At the an optimally tuned hybrid with spin-orbit coupling level, Cu2P4S11 [C2, no. 5] shows a calculated Eg of 2.9 eV.

According to HSE, Cs4CI3 [R-3m, no. 166] has a calculated Eg of 3.3 eV.

At the r2SCAN+U level, Sr2Mn(CO3)F5 [P2_1/c, no. 14] shows a calculated Eg of 1.6 eV.

According to r²SCAN, MgHf2Ta2C2 [P63/mmc] has a calculated Eg of 0.0 eV.

At the r²SCAN level, YNiBi [P4/nmm, no. 129] shows a calculated Eg of 0.0 eV.

At the r²SCAN level, YMo2N5 [Cmm2, no. 35] shows a calculated Eg of 0.0 eV.

At the GW (G₀W₀@r2SCAN) level, CuScS2 [P3m1, no. 156] shows a calculated Eg of 1.7 eV. In the lab, CuScS2 (P3m1) shows a band gap of 1.8 eV (optical absorption).

At the r²SCAN level, YMoAlC [Pnma] shows a calculated Eg of 0.0 eV.